- tin(IV) oxide (P42/nmc): PBEsol mean atomic volume 11.4 Å³ per atom; vs lab value: SnO2 (P42/mnm): volume = 11.91 Å³/atom (diffraction)
- GeNBr, sheet, at the lattice parameters of SnNBr: HSE06@PBE theoretical band gap 1.44 eV
- Sc2RuFeO6 (Pmm2): AM05 (remark: doubtful) theoretical band gap 0.00 eV
- TiTa3NbC5 (R3m), (10-10)-plane biaxial strain: +0.75%: PBE DOS within ~0.2 eV of E_F 0.314 states/eV per atom, E_strain 2.343 meV/atom, avg. in-plane stress (+ = tension) 4.543 GPa
- FeCoAl2 (Fm-3m): EAM (force field) bulk modulus 122 GPa
- Ga5AlN6 (P31m): PBE hole conductivity effective mass (directional harmonic mean) 0.456 m₀
- Ga2AlBN4 (Pm), (001)-plane biaxial strain: -2%: SevenNet-0 (machine-learned potential) mean atomic volume 9.6 Å³ per atom
- K2NiAs2 (Cmcm), (100)-plane biaxial strain: +1.2%: LDA E_strain 1.294 meV/atom, avg. in-plane stress (+ = tension) 0.759 GPa
- AsPS3 (C2/m): PBE+D3(BJ) (remark: doubtful) hole conductivity effective mass (directional harmonic mean) 0.269 m₀
- Li4SiGeO6 (Cm): GLLB-SC (remark: doubtful: the differences between the cells may be largely numerical noise or rounding) hole conductivity effective mass (directional harmonic mean) 2.833 m₀
- cubic perovskite potassium metatantalate, -1.5% uniaxial deformation along [111]: rVV10 (remark: doubtful) hole conductivity effective mass (directional harmonic mean) 1.505 m₀
- dimanganese antimonide (P4/nmm), ferromagnetic (100) planes stacked antiferromagnetically: PBEsol (remark: doubtful: a label or description may not fit the structure that was computed) largest atomic spin magnetic moment 2.111 μB, energy relative to the FM-initialized state -86.16 meV per Mn atom; vs lab value: Mn2Sb (Cu2Sb type, P4/nmm): ordered moment = 3.87 μB (for Mn, Mn II site)